Within LDA, TiPt (space group R-3m) (remark: doubtful: it includes the strain energy of another functional's geometry) is found to have a structural energy difference relative to the Pmma form of 379.8 meV/atom. MgHgSeTe (space group Pmm2) was studied in PET-OMat-S (machine-learned potential), where its lowest optical phonon frequency at Γ (imaginary shown as negative) equals 28.64 cm⁻¹. Within HSE06, Pt4GeSe5 (space group R-3m) is found to have a calculated band gap of 0.00 eV. Ni6AgAl2 (space group Fmmm) was studied in HSE06 (remark: doubtful: it relaxed to a cell whose proportions differ from the given one's by over 8%), where its calculated band gap equals 0.00 eV. Within PBEsol, NaMgSb (space group P4/nmm) (uniaxial strain ε = +1% along [110]) (remark: doubtful) is found to have a relative permittivity εr (electronic contribution, averaged over directions) of 9.446 and an isotropically averaged refractive index n(λ → ∞) of 3.073. Within HSE06, ScMnO3 (space group P21/c) (remark: not the ground state) is found to have a calculated band gap of 2.23 eV. Within PBEsol, Au5NiAs (space group P4/mmm) is found to have a bulk modulus of 139 GPa. C5H5BrNO4Re (space group P-1) (at 2 GPa) was studied in r²SCAN+D3(BJ), where its volume per atom equals 11.0 Å³ per atom. As measured, C5H5BrNO4Re (P-1) at ambient pressure has a volume of 12.58 Å³/atom (293 K, diffraction). ScAuSn (space group P-6m2) was studied in HSEsol (remark: doubtful: it includes the strain energy of another functional's geometry), where its structural energy difference relative to the P-62m form equals 9.78 meV/atom. LaYGeN2O2 (space group P3m1) was studied in SevenNet-0 (machine-learned potential) (remark: without LO-TO splitting), where its highest-frequency Γ mode without LO–TO splitting equals 885 cm⁻¹. Zr3CoBi (space group P21/m) was studied in PBEsol, where its ΔEf equals -0.39 eV per atom. Within r²SCAN, CuAl6 (space group I4/mmm) is found to have a lattice parameter a of 2.811 Å, a lattice parameter c of 26.77 Å, a density of 3.539 g/cm^3, an avg. NN distance rNN of 2.712 Å, a shortest Cu–neighbor distance in the first coordination shell of 2.589 Å and a maximum first-shell bond length around copper of 2.811 Å. Within r²SCAN+D3(BJ)-ATM, ZnS (space group P3m1) (at 4 GPa) is found to have a calculated band gap of 2.97 eV. Experiment gives ZnS (phase not stated) a band gap of 3.8 eV (n-type). Within HSE06, MgScNO (space group Pbcm) (at 3 GPa) is found to have an electron effective mass m* of 0.63 m₀. In2AlAs3 (space group Imm2) was studied in GW (G0W0 from PBE), where its calculated band gap equals 0.95 eV. Within SCAN+rVV10, V2NbGa2 (space group P4/mbm) is found to have a mean density of states in a window of roughly ±0.2 eV centred on EF of 0.488 states/eV per atom. Within r²SCAN, Fe5PtCoNi3 (space group P4mm) is found to have a mean density of states in a window of roughly ±0.2 eV centred on EF of 0.661 states/eV per atom, a spin polarisation of the electronic states near the Fermi level of -63.16 % and a highest spin moment of any atom of 3.163 μB. Within PET-OMat-S (machine-learned potential), TiFe2Al (space group P4/mmm) ((100)-plane biaxial strain: -0.75%) is found to have a volume per atom of 12.3 Å³ per atom. BaIn2O4 (space group I4/mmm) was studied in DSH, where its calculated direct gap Eg,dir equals 3.300 eV. Experiment gives BaIn2O4 (monoclinic, P21/c) a band gap of 2.8 eV (powder, diffuse reflectance). PdTeO3 (space group P21/m) ((001)-plane biaxial strain: +2%) was studied in r²SCAN, where its median optical excitation energy equals 5.387 eV. Within BLYP, Pd3NiAu2 (space group P4/mmm) (↑↓↑↓ spin stacking of (100) planes) (remark: doubtful: it includes the strain energy of another functional's geometry) is found to have a ΔE relative to the ferromagnetic (FM) start of 84.15 meV per Ni atom. Within PBEsol, Mg4HfAg5 (space group P4/mmm) is found to have a reflectance (589 nm) of 69.88 %, a n at 589 nm of 1.990, a k at 589 nm of 4.182, a n at 193 nm of 0.858 and a k at 193 nm of 1.427. TeAsBr (space group P3m1) was studied in SCAN+rVV10, where its structural energy difference relative to the C2/m form equals -23.15 meV/atom. Within r²SCAN+rVV10, C4H6O4 (space group P21/c) is found to have a volume per atom of 8.9 Å³ per atom. In the lab, it shows a volume of 8.67 Å³/atom (180 K, diffraction). Within PBEsol+DMFT, Pb2CuWO6 (space group Fm-3m) (on the lattice of Pb2MnWO6) is found to have a max. long-lived d moment (PM state) of 0.923 μB and a largest instantaneous d-shell moment m_inst of 0.971 μB. Hf4Ni7Ge6 (space group Im-3m) (at 2.5 GPa) was studied in r²SCAN, where its calculated band gap equals 0.00 eV. Within PBEsol, Y4Ru2NiGa (space group R-3m) is found to have a calculated band gap of 0.00 eV. Within HSE06, stannite-type Cu2HgGeS4 ((110)-plane biaxial strain: -1%) is found to have a calculated direct gap Eg,dir of 1.172 eV, an energy difference ΔE with respect to the unstrained lattice of 1.675 meV/atom and a ⟨σ∥⟩ (tension positive) of -1.338 GPa. Measurements on unstrained Cu2HgGeS4 (high-temperature orthorhombic, Pmn21) find a band gap of 1.6 eV. CoCuAl3 (space group I4mm) was studied in PET-OMat-S (machine-learned potential) (remark: doubtful: it relaxed to a cell whose proportions differ from the given one's by over 8%; without LO-TO splitting), where its highest-frequency Γ mode without LO–TO splitting equals 402 cm⁻¹. Zr2SiGeO8 (space group I-4m2) was studied in r²SCAN, where its bulk modulus equals 219 GPa. Within PBEsol, Ca3Ag2Ga (space group P4/mmm) ((100)-plane biaxial strain: +2%) is found to have a mean density of states in a window of roughly ±0.2 eV centred on EF of 0.614 states/eV per atom, an energy difference ΔE with respect to the unstrained lattice of 5.094 meV/atom and a ⟨σ∥⟩ (tension positive) of 1.648 GPa. Mn5Pd (space group P-62m) was studied in SevenNet-l3i5 (machine-learned potential), where its volume per atom equals 11.7 Å³ per atom.